Computed values

formula  space group  measured  method  bulk modulus B0 [GPa]
WMoSi4  C2/m  -  MACE-MPA-0 (machine-learned potential)  278
Cu4Br3Cl  P-43m  -  PBE+SOC  44
AgCuAl  P3m1  -  PET-MAD-S 1.6 (machine-learned potential)  102
In4Al4P4SbAs3  R3m  -  PET-MAD-S 1.6 (machine-learned potential)  64
Pd6Bi3SbSe4  Cm  -  PET-OMAD-S (machine-learned potential)  69
Si7Ge  P-43m  -  DFT (PBEsol)  91
FeNi2B3  C2/m  -  PET-OMat-S (machine-learned potential)  265
Ge13Si  R3m  -  SevenNet-l3i5 (machine-learned potential)  64
Ge3SSeTe  P3m1  -  MACE-MPA-0 (machine-learned potential)  30
Mg3Zn3TeSe5  P31m  -  DFT (PBEsol)  53
In3PSb2  Pmm2  -  SevenNet-l3i5 (machine-learned potential)  43
Na2LiSn  P63/mmc  -  PET-OMat-S (machine-learned potential)  20
Sb2AsPO8  Pm  -  SevenNet-0+D3(BJ) (machine-learned potential)  35
TiIrO4  Cmmm  -  DFT (PBE)  241
FeCoNi  P2/m  FeCoNi (alloy, Fm-3m): bulk modulus 177 GPa (from single-crystal sound velocities)  MACE-MPA-0 (machine-learned potential)  173
MgCd2ZnTe4  I-4  -  PET-OMat-S (machine-learned potential)  36